Computed values

We ran DFT-PBEsol on IrCo₃Sc₂ in R3̄m, no. 166 and found that its mean atomic volume is 13.7 Å^3/atom. When 3R-tungsten disulphide in R3m, no. 160 (-2.4% uniaxial strain parallel to [11̄00]) is calculated with SCAN, the computed Eg (direct) is 2.159 eV. Experimentally, unstrained WS2 (3R, R3m) has a smallest direct gap of 2.06 eV (77 K, A exciton transition energy, exciton binding not added). We ran DFT-r2SCAN on Al₂CaC₂ in P3̄m1, no. 164 and found that its mean atomic volume is 13.0 Å^3/atom. When Li₂NaF₃ in I4/mmm, no. 139 is calculated with DFT-PBEsol (remark: without LO-TO splitting), the highest Γ-point phonon frequency is 516 cm⁻¹. We ran DFT-HSE06 on ZrCaK₂S₄ in P2/m, no. 10 and found that its cell length a is 6.937 angstrom, its lattice constant b is 3.936 angstrom, its c-axis lattice parameter is 7.616 angstrom, its mass density is 2.821 g cm⁻³, its average nearest-neighbor distance is 2.757 angstrom and its angle β between the conventional lattice vectors a and c is 107.1 deg. We ran DFT-PBEsol on Ru₃Co in C2/m, no. 12 and found that its mean atomic volume is 12.6 Å^3/atom. We ran r²SCAN+D3(BJ) on GaAuTe₂ in P1, no. 1 ((001)-plane biaxial strain: -0.5%) and found that its computed VBM–CBM gap is 0.46 eV. When Zn₄Au₄MgLiBa₂ in C2/m, no. 12 is calculated with DFT-HSE06, the density of states within about 0.4 eV of the Fermi energy is 0.384 states/eV per atom. When B2 RuV in Pm3̄m, no. 221 ((111)-plane biaxial strain: -2%) is calculated with DFT-HSE06, the mean atomic volume is 12.9 Å^3/atom. When unstrained RuV (Pm-3m) is measured, the volume is 13.37 Å³/atom (diffraction). When germanium ditelluride in P4₁2₁2, no. 92 is calculated with DFT-PBEsol, the lowest ω_opt(Γ) (< 0 if imaginary) is 27.59 cm⁻¹. When VSrF₆ in R3̄m, no. 166 ((112̄0)-plane biaxial strain: +2%) is calculated with DFT-HSE06 (remark: doubtful: the cells may differ in a second way, such as a distortion that only some of them made, so their differences needn't come from the stated change), the computed VBM–CBM gap is 3.31 eV. When GaCoRuHf in F4̄3m, no. 216 is calculated with AM05, the density of states within about 0.2 eV of the Fermi energy is 0.133 states/eV per atom.